Calculated properties

Within LDA, CrGa2 in P6/mmm (remark: doubtful: it relaxed to a cell whose proportions differ from the given one's by over 8%) is found to have an elastic constant C13 of 92.46 GPa, an elastic constant C33 of 354.1 GPa, an elastic constant C44 of 62.03 GPa, a largest spin moment on one atom of 0.000 μB and a Poisson's ratio (Hill average) of 0.380.

Within PET-OMat-S (machine-learned potential), ScTiMn4 in P4/mmm (remark: without LO-TO splitting) is found to have a highest zone-center phonon of 295 cm⁻¹.

Within HSE06, MoGe2 in P6_222 (biaxial ε_∥ = -1.5%, (0001) plane) is found to have a computed smallest direct gap of 0.875 eV, an energy relative to the unstrained cell of 7.568 meV/atom and a mean in-plane stress, positive in tension of -5.631 GPa.

SnPtS4 in P-4m2 (uniaxial strain ∥ [001]: +2%) was studied in MACE-MPA-0 (machine-learned potential), where its energy relative to the unstrained cell equals 1.411 meV/atom and its uniaxial stress, positive in tension equals 0.997 GPa.

Ti2Pd2GaSb in Ama2 was studied in r2SCAN, where its formation energy equals -0.67 eV per atom.

Ag2B2S3Se in P1 (P1 configuration, 42% heteroatomic pairs) was studied in optB88-vdW (remark: doubtful: it includes the strain energy of another functional's geometry), where its energy relative to the C2 order with 46% unlike pairs equals 3.513 meV/atom.

Within PET-OMat-S (machine-learned potential), MnCo4Al2Ga in Pmmm is found to have a bulk modulus of 172 GPa.

V2CrRuN4 in P3m1 was studied in PBEsol, where its density of states within about 0.2 eV of the Fermi level equals 0.601 states/eV per atom.

ScN in P42/mnm was studied in r2SCAN, where its hole mass (harmonic mean over directions) equals 1.842 m_e.

Within r2SCAN, Y2Sc3GaN6 in P4mm (pressure: 5 GPa) is found to have a volume of 12.1 Å³ per atom.

Within MACE-MPA-0 (machine-learned potential), NbCo3NiAg in Cc is found to have a volume of 12.8 Å³ per atom.

Within WC, Cu4Sc4Se7S in Imm2 (constrained to the Cu4In4Se7S lattice) is found to have a hole mass (harmonic mean over directions) of 1.034 m_e.

Within vdW-DF3-opt2, alpha-NbO2 (remark: without LO-TO splitting) is found to have a highest zone-center phonon of 743 cm⁻¹.

Al3N2As in Cmc2_1 was studied in LDA, where its computed band gap equals 1.95 eV.

Within optB88-vdW, Hf3Co8Au in R3m is found to have a density of states within about 0.4 eV of the Fermi level of 1.348 states/eV per atom, a spin polarisation near the Fermi level of -41.38 % and a largest spin moment on one atom of 0.951 μB.

C4H8N2O2Se in P-1 was studied in HISS+SOC, where its computed band gap equals 3.74 eV.

LaRu2GeSi in I4mm (biaxial ε_∥ = +1.5%, (001) plane) was studied in r2SCAN, where its volume equals 18.6 Å³ per atom.

Ag8Cu in C2/m (biaxial ε_∥ = +3%, (100) plane) was studied in PBEsol, where its density of states within about 0.2 eV of the Fermi level equals 0.259 states/eV per atom, its energy relative to the unstrained cell equals 16.02 meV/atom and its mean in-plane stress, positive in tension equals 5.017 GPa.

Within HSE06, Co4PdNi in P-6m2 is found to have a formation energy of -0.17 eV per atom.

TiCu2Al in P6_3/mmc (biaxial ε_∥ = +1.5%, (0001) plane) was studied in r2SCAN, where its lattice constant a equals 4.170 Å, its lattice constant c equals 7.542 Å, its density equals 5.907 g/cm³, its mean distance to the nearest neighbour equals 2.482 Å, its shortest distance from Al to its first shell of neighbours equals 2.498 Å and its longest distance from Al to its first shell of neighbours equals 2.498 Å.

Within PBEsol, Nb4GaC2 in R-3m (uniaxial strain ∥ [11-20]: -2%) is found to have a volume of 13.9 Å³ per atom.

Within SevenNet-0 (machine-learned potential), Cd7MgSeTe7 in R3m is found to have a volume of 35.3 Å³ per atom.

Mg5Cd3 in Cmmm was studied in LDA, where its computed band gap equals 0.00 eV.

BaCuO6I in P-31c was studied in PBEsol+DMFT, where its largest lasting moment of a d shell in the paramagnet equals 1.617 μB and its largest instantaneous moment of a d shell equals 1.701 μB.

CaNiO2 in P4/mmm was studied in HSE06, where its hole mass (harmonic mean over directions) equals 1.243 m_e and its largest spin moment on one atom equals 1.726 μB.

In the lab, unstrained Sr3V2O8 (R-3m) shows a volume of 14.10 Å³/atom (diffraction). Within PET-OMAD-S+D3(BJ) (machine-learned potential), Sr3V2O8 in C2 (biaxial ε_∥ = -0.8%, (001) plane) is found to have a volume of 13.3 Å³ per atom.

Within LDA, Ca2In3MnS8 in R-3m is found to have a density of states within about 0.4 eV of the Fermi level of 0.288 states/eV per atom, a spin polarisation near the Fermi level of -79.51 % and a largest spin moment on one atom of 1.957 μB.

La6Pt2Au in P-31m was studied in r2SCAN, where its volume equals 35.2 Å³ per atom.

Within rev-vdW-DF2, SnMoS4 in Pmma (-0.8% biaxial strain in the (010) plane) is found to have a longest distance from S to its first shell of neighbours of 2.676 Å and a strain normal to the (010) plane of 0.362 %.

Within LDA, Ca3W2O7 in I4/mmm is found to have a density of states within about 0.4 eV of the Fermi level of 0.350 states/eV per atom.

Within B3PW91, Pb3S4 in Pbam is found to have a computed smallest direct gap of 0.882 eV and a median energy of the optical transitions of 4.620 eV.

Ir7Ga in Fm-3m was studied in PBEsol, where its volume equals 14.0 Å³ per atom.